* Ba2PtI2 [R-3m, rhombohedral]: optB86b-vdW mean atomic volume 41.7 A^3/atom
* Pb6Y2HfSn2Te13 [P-1, triclinic]: r²SCAN+rVV10 mass per unit volume 7.02 g/cm3, cohesive energy per atom 3.79 eV per atom
* fcc Hf: r2SCAN mean atomic volume 22.4 A^3/atom; vs observed: Hf (P63/mmc): volume 22.35 Å³/atom (diffraction)
* BiCo3C9O9 [P63mc, hexagonal]: r²SCAN+rVV10 enthalpy of formation -0.63 eV per atom
* CoCu3Be8 [R3m, rhombohedral], (11-26) facet: r2SCAN surface energy γ 2.43 J/m2
* Ni16CoSi7O32 [Cm]: r²SCANh r2SCANh band gap 1.92 eV
* CsAg2Zn2AsTe2 [P-4m2]: r²SCAN+rVV10 mean atomic volume 26.6 A^3/atom
* Pt6CuGa [Fm-3m, cubic]: r2SCAN modulus of rigidity 69 GPa, tensile modulus 188 GPa
* CsRh4GeSiAs [P4/mmm, tetragonal]: r2SCAN mass per unit volume 7.26 g/cm3, energy above the lowest-energy combination of other phases 32 meV atom⁻¹, cohesive energy per atom 4.87 eV per atom, density of states at the Fermi level 0.35 per eV per atom
* Ba4Te3 [R-3m]: r²SCAN+rVV10 mass per unit volume 4.59 g/cm3, cohesive energy per atom 4.11 eV per atom, density of states at the Fermi level 0.536 per eV per atom
* BaTiN2 [P4/nmm, tetragonal]: PBEsol bulk modulus B 114 GPa
* VWGaB2 [Pmmn], neutral Ga vacancy, Ga-rich: r2SCAN formation energy 0.10 eV
* W7Mo4Tc2Pb [Cmcm, orthorhombic]: r²SCAN+rVV10, for its lowest face γs 0.38 J/m2, WF 4.59 eV
* LaMn3(SeO2F)(SeO3)7 [P1, triclinic]: HSE06 theoretical minimum vertical gap between the valence and conduction bands 2.64 eV, mass per unit volume 3.79 g/cm3, energy above the lowest-energy combination of other phases 49 meV atom⁻¹
* AlF3 [P-1, triclinic]: r2SCAN mean atomic volume 10.9 A^3/atom; vs observed: AlF3 (R-3c): volume 10.90 Å³/atom (diffraction)
* Co3CuGa4 [Im-3m, cubic], (110) facet: the study of adsorption in HSE06 (starting from r²SCAN+rVV10's structures) E_ads(H) from HSE06 0.09 eV